First-principles data

| Crystal | Symmetry | Functional | Remark | net magnetization [μB per atom] | experimental value |
|---|---|---|---|---|---|
| CsRbPa2Se6 | #38 | r2SCAN meta-GGA | - | 0.0 | - |
| Na2CrO3 | Cmc21 | r2SCAN meta-GGA | the magnetic order is undecided | 0.3 | - |
| MgScO(BO3) | #12 | DFT (PBE) | - | 0.0 | - |
| ordered Ge0.6Si0.4O2 | #174 | DFT (PBE) | - | 0.0 | - |
| RhPd3Zn4 | #229 | r2SCAN meta-GGA | - | 0.0 | - |
| BaAl2S4 | #40 | r2SCAN meta-GGA | - | 0.0 | - |
| La2CrRuO6 | P21/c | r2SCAN meta-GGA | - | 0.0 | - |
| Al3SbSe4 | #62 | r²SCAN+rVV10 | - | 0.0 | - |
| Na2CdSnSe4 | #7 | r²SCAN+rVV10 | - | 0.0 | - |
| Mn5Te8 | #164 | r2SCAN meta-GGA | - | 1.5 | - |
| Li4Sm3Ge4 | #71 | DFT (PBE) | 4f moments left out | 0.0 | - |
| NaLiSc2O4 | #51 | r2SCAN meta-GGA | - | 0.0 | - |
| Cr2Te3 | #163 | DFT (PBE) | - | 1.2 | net moment 0.8 μB/atom (from magnetisation measurements) |
| La2LuNiO6 | #14 | r2SCAN meta-GGA | the magnetic order is undecided | 0.0 | - |
| Lu2Hf2O7 | #115 | r²SCAN+rVV10 | - | 0.0 | - |
| Zn7Mn2O9 | #157 | r²SCAN+U | - | 0.0 | - |
| C5H2NCl5 | #1 | r²SCAN+D4 | - | 0.0 | - |
| KAuBi | #194 | HSE06 hybrid DFT | - | 0.1 | - |
| LiBH4 | #40 | DFT (PBE) | - | 0.0 | - |
| Hf3Fe4Ge4 | #71 | DFT-LDA | the magnetic order is undecided | 0.0 | - |
| EuPt2H6 | #123 | r2SCAN meta-GGA | - | 0.0 | - |
| Li2ZnO2 | #111 | r²SCANh | - | 0.0 | - |
| Mg4Mn5(AsO4)6 | #14 | r²SCAN+U | - | 0.0 | - |
| Na5LiBiAs | #129 | r²SCAN+rVV10 | - | 0.0 | - |